r²SCAN+rVV10 run on 3R-molybdenum ditelluride finished: shear modulus of elasticity = 26.8 GPa, Young's modulus = 65.5 GPa, ν = 0.22, calculated density = 7.53 g/cm^3, bulk modulus (K) = 31.9 GPa, universal elastic anisotropy (AU) = 2.4 [expt.: MoTe2 (P63/mmc): density 7.7 g/cm³, bulk modulus 39.4 GPa (by x-ray diffraction under pressure, on a powder)]
DFT (r2SCAN) run on Hf3ZrSb2As2 (space group P3m1) (remark: metallic, and in good metals electrons carry most of the heat) finished: K/μ = 1.85, longitudinal sound velocity vL = 4.59 km s⁻¹, transverse wave speed cT = 2.57 km s⁻¹, mean acoustic wave velocity = 2.86 km s⁻¹, Debye characteristic temperature = 305 K, minimum lattice thermal conductivity = 0.69 W/(m·K)
DFT (r2SCAN) run on Ti6CoRh (space group I4/mmm) finished: magnetic moment per atom = 0.00 μB/atom
r²SCAN shifted to the HSE06 gap run on Rb2Ga2O(PO4)2 (space group P-1, no. 2) finished: n(589 nm) at 21° from the a axis = 1.57, refractive index at 589 nm for light polarized at 25° to b = 1.58, refractive index n for 589 nm light polarised at 53° to the c axis = 1.59
DFT (r2SCAN) run on FePt6Ag (space group P4/mmm, no. 123) finished: C11 = 301 GPa, C12 = 199 GPa, C13 = 197 GPa, C33 = 303 GPa, C44 = 89.5 GPa, C66 = 91.0 GPa
DFT (r2SCAN) run on SrLaAu10 (space group Pmmm) finished: 400–700 nm absorption cross section per volume of a sphere in water in the small-particle limit = 27 μm²/μm³, 700–1350 nm absorption cross section per volume of a sphere in water in the small-particle limit = 5.5 μm²/μm³
DFT (r2SCAN) run on VCrP2 (space group Pmc21) finished: main component Vzz of the EFG tensor at V = 3.54 ×10²¹ V/m², V quadrupolar asymmetry parameter ηQ = 0.83, magnitude of CQ(V) = 4.45 MHz, highest V NQR frequency = 0.883 MHz, main component Vzz of the EFG tensor at Cr = -0.87 ×10²¹ V/m², Cr quadrupolar asymmetry parameter ηQ = 0.51
hybrid DFT (HSE06) run on Cs2N2S (space group C2/c, no. 15) finished: calculated Eg = 2.12 eV
r²SCAN+rVV10 run on RbKIn2Cl8 (space group I-4) finished: ΔE(VB1–VB2) = 0.00 eV
DFT (r2SCAN) run on Ti3AuH3 (space group Pm-3n) finished: average Bader charge of Ti = 1.39 e, average Bader charge of Au = -1.99 e, average Bader charge of H = -0.72 e
r²SCAN+rVV10 run on Rb3PrAc2Se6 (space group C2/m, no. 12) finished: mean Rb Bader volume = 29.4 Å³, mean Pr Bader volume = 21.5 Å³, mean Ac Bader volume = 26.1 Å³, mean Se Bader volume = 42.7 Å³
r²SCAN + spin-orbit coupling run on ZrRuTe (space group F-43m) finished: r2SCAN band gap with spin-orbit coupling = 1.39 eV